| compound | space group | system | functional | remark | result | measured |
|---|---|---|---|---|---|---|
| kesterite-type copper zinc tin sulfide | - | under -1.6% of biaxial strain in the (001) plane | LDA | - | calculated largest spacing between adjacent energy levels near the Fermi level 0.357 eV; calculated occupied-unoccupied gap 0.122 eV | - |
| Ga2AlAs3 | Imm2 | Si_Ga, 1 in 10 | PBE | - | calculated largest spacing between adjacent energy levels near the Fermi level 0.958 eV; calculated occupied-unoccupied gap 0.000 eV | - |
| CdZnSSe | P3m1 | Br_S, 1 in 9 | PBE | - | calculated largest spacing between adjacent energy levels near the Fermi level 1.110 eV; calculated occupied-unoccupied gap 0.000 eV | Cd0.5Zn0.5S0.5Se0.5 (wurtzite, P63mc): band gap 2.43 eV (film, 300 K, optical transmission) |
| ordered Si0.5Ge0.5 | P1 | - | LDA | - | calculated largest spacing between adjacent energy levels near the Fermi level 0.431 eV; calculated occupied-unoccupied gap 0.431 eV | Si0.5Ge0.5 (alloy, amorphous): optical gap 1.43 eV (film, hydrogenated a-Si,Ge:H, about 50 at.% Ge, magnetron sputtered, Tauc plot) |
| cubic strontium titanium oxide | - | - | PBE+U | - | calculated largest spacing between adjacent energy levels near the Fermi level 2.101 eV; calculated occupied-unoccupied gap 2.101 eV | band gap 3.2 eV (powder, photoelectrochemical photocurrent spectrum) |
| MgAl2S2Se2 | R-3m | under -2.4% of biaxial strain in the (0001) plane (on the ordered crystal's own axes) | HSE06 | - | calculated largest spacing between adjacent energy levels near the Fermi level 3.206 eV; calculated occupied-unoccupied gap 3.206 eV | - |
| Sc6In2GaN9 | P-31m | - | PBE | - | calculated largest spacing between adjacent energy levels near the Fermi level 0.983 eV; calculated occupied-unoccupied gap 0.983 eV | - |
| Mg2ZnO3 | C2/m | neutral Zn-on-Mg antisite, under -1% of biaxial strain in the (11-20) plane ({110} on the underlying cubic axes), 24-atom cell | PBE0@PBE | - | calculated largest spacing between adjacent energy levels near the Fermi level 5.406 eV; calculated occupied-unoccupied gap 5.406 eV | - |
| MoSSe | - | Bi_Mo (next to 4 S and 2 Se) in a sheet, 8.33% Bi | PBEsol | doubtful | calculated largest spacing between adjacent energy levels near the Fermi level 0.324 eV | - |
| HPbOBr | Pnma | neutral Pb vacancy, 32-atom cell | HSE06@PBE | - | calculated largest spacing between adjacent energy levels near the Fermi level 3.111 eV; calculated occupied-unoccupied gap 1.088 eV | - |
| Sr2CrO4Cl | Pbcm | - | HSEsol | doubtful | calculated largest spacing between adjacent energy levels near the Fermi level 2.192 eV | - |
| SnGe2SiO8 | C2/m | neutral O vacancy (next to 2 Ge and 1 Sn), 36-atom cell | HSE06@PBE | - | calculated largest spacing between adjacent energy levels near the Fermi level 3.713 eV; calculated occupied-unoccupied gap 3.713 eV | - |
| CuAu-ordered AlGaN2 | P-4m2 | Zn substituting for Al, 1 in 8 | LDA | - | calculated largest spacing between adjacent energy levels near the Fermi level 2.560 eV; calculated occupied-unoccupied gap 0.000 eV | - |
| wurtzite indium(III) phosphide | - | Ge_In, 1 in 18 | r²SCAN+rVV10 | - | calculated largest spacing between adjacent energy levels near the Fermi level 0.636 eV; calculated occupied-unoccupied gap 0.000 eV | InP (P63mc): band gap 1.42 eV (nanostructure, 300 K, photoluminescence) |
| SbOBr (antimony oxybromide) | P4/nmm | neutral V_Sb, 24-atom cell | r²SCANh | doubtful: the moment doesn't fit the electron count, so bands are partly filled on this k-mesh | calculated largest spacing between adjacent energy levels near the Fermi level 2.036 eV; calculated occupied-unoccupied gap 0.000 eV; total magnetization of the cell 1.5 μB; largest local spin magnetic moment μ_spin 0.097 μB | - |
| Sc2InAlN4 | I-4m2 | - | HSE06 | - | calculated largest spacing between adjacent energy levels near the Fermi level 2.600 eV; calculated occupied-unoccupied gap 2.600 eV | - |